{"formula": "Ti2SiGe", "sg": "Cmmm", "xc": "TPSS", "density of states N(E) averaged over approximately EF ± 0.4 eV [states/eV per atom]": 0.605}
{"formula": "ordered Mg0.25Zn0.75O", "sg": "P3m1", "case": "neutral v_{Zn} (site 1 of 3), 32-atom supercell, referenced to the pure elements", "xc": "r2SCAN", "E_f [eV]": 6.2}
{"formula": "RhPt", "sg": "R-3m", "case": "neutral Rh_{Pt}, periodic cell with 32 atoms", "xc": "LDA (VWN)", "density of states N(E) averaged over approximately EF ± 0.4 eV [states/eV per atom]": 1.539}
{"formula": "hcp Pt", "sg": "P63/mmc", "case": "(11-20)-oriented surface, film 8.3 angstroms in thickness", "xc": "revPBE", "calculated E_gap [eV]": 0.0, "measured": "bulk Pt (Fm-3m): band gap 0 eV (a metal, no gap)"}
{"formula": "MoSi4C5", "sg": "P3m1", "case": "neutral Mo_{Si} (site 2 of 4), periodic cell with 40 atoms", "xc": "PBEsol", "density of states N(E) averaged over approximately EF ± 0.4 eV [states/eV per atom]": 0.290}
{"formula": "ordered MoAs0.5P0.5", "sg": "Pmc21", "case": "(010)-oriented surface, film 6.4 angstroms in thickness", "xc": "PBE", "calculated E_gap [eV]": 0.0}
{"formula": "FeB", "sg": "Cmcm", "case": "(001)-oriented surface, film 7.4 angstroms in thickness", "xc": "PBE", "density of states N(E) averaged over approximately EF ± 0.2 eV [states/eV per atom]": 0.786, "spin polarization P close to the Fermi level [%]": -62.58, "largest local spin magnetic moment μ_spin [μB]": 1.641}
{"formula": "V2NbB2C", "sg": "P-3m1", "xc": "r2SCAN", "formation energy per atom [eV/atom]": -0.5}
{"formula": "GaAl2P3", "sg": "P3m1", "case": "(11-20) surface, 3.9 Å film", "xc": "MS2", "calculated E_gap [eV]": 2.5}
{"formula": "ScZrCu2", "sg": "P4/mmm", "case": "neutral Sc_{Cu}, 32-atom supercell, referenced to the pure elements", "xc": "PET-OMat-S (machine-learned potential)", "E_f [eV]": 1.3}
{"formula": "ordered Sn0.5Si0.5O2", "sg": "P2", "case": "Sb_{Sn} (site 2 of 2), site fraction 1/6", "xc": "PBEsol", "net spin magnetic moment per cell [μB]": 1, "largest local spin magnetic moment μ_spin [μB]": 0.172}
{"formula": "ordered Mg0.2Cd0.6Zn0.2Te", "sg": "R3m", "xc": "PBEsol", "formation energy per atom [eV/atom]": -0.5}